Simulation summary

With DFT-PBE, we obtain for B2 AlPd (Pm-3m) a volume of 14.5 Å³/atom.
With DFT-PBEsol, we obtain for Ga at the Si position (site 1 of 3) in HfSi8Ti3 (C222, no. 21) (1 out of 16) a substitution energy of 0.63 eV.
In experiments on TlSbTe2 (R-3m), the volume is 32.93 Å³/atom (diffraction). Calculations on TlSbTe2 (R-3m) with DFT-PBE yield a volume of 34.8 Å³/atom.
Calculations on P at the N position in HfN2Zr (P-6m2, no. 187) (1 out of 18) with vdW-DF yield a density of states within about 0.4 eV of the Fermi level of 0.248 states/eV per atom.
With WC, we obtain for the (11-20) face of RhTi (P-6m2, no. 187) (film 7.1 angstroms in thickness) a density of states within about 0.2 eV of the Fermi level of 1.502 states/eV per atom.
With DFT-PBEsol, we obtain for Ag2Bi2SeS3 (R-3m) a formation energy of -0.26 eV/atom.
With DFT-PBE, we obtain for Br4Cd3F2 (I4/mmm, no. 139) a formation energy of -1.27 eV/atom.
Calculations on a 2D slab of Hf3Se8Zr (C2/m, no. 12) (1L) with r2SCAN+D3(BJ) yield a cleavage energy of 0.34 J/m2.
Calculations on a film, in (0001) orientation, of Tc (~9 Å thick, outermost Tc replaced by Re) with DFT-PBE yield a mean distance to the nearest neighbour of 2.620 Å, a height between the outermost atoms of 6.495 Å and a distance from a replaced site to the nearest atom of the rest of the film of 2.620 Å.
In the lab, CInZr2 (P63/mmc) shows a = 3.349 Å (powder, X-ray diffraction) and a density of 7.1 g/cm³. With DFT-PBEsol, we obtain for CInZr2 MAX phase a lattice constant a of 3.331 Å, a lattice constant c of 14.93 Å, a density of 7.159 g/cm³, a mean distance to the nearest neighbour of 2.501 Å and a shortest distance between two atoms of 2.283 Å.
With DFT-PBEsol, we obtain for zincblende AlP (F-43m, no. 216) a volume of 20.5 Å³/atom.
Experimentally, CSi (P63mc) has a volume of 10.34 Å³/atom (diffraction). Calculations on 2H-CSi with PET-OMAD-S (machine-learned potential) yield a volume of 10.4 Å³/atom.
With DFT-PBE, we obtain for the (11-20) face of CdSeTeZn (R3m, no. 160) (film 10.5 angstroms in thickness) an electron affinity of 3.85 eV.
Calculations on the (11-20) face of MoP (P-6m2, no. 187) (film 9.7 angstroms in thickness) with RPBE yield a work function of 4.42 eV.
With DFT-PBEsol, we obtain for a neutral O interstitial in AlInO6Sc2 (R3, no. 146) (supercell of 40 atoms) a calculated widest gap near the Fermi level of 3.105 eV and a calculated gap between filled and empty levels of 3.105 eV.
When Si (diamond, Fd-3m) is measured, the smallest direct gap is 3.3 eV (300 K). Calculations on hexagonal diamond Si (P63/mmc, no. 194) with DFT (LDA) yield a calculated smallest direct gap of 0.946 eV.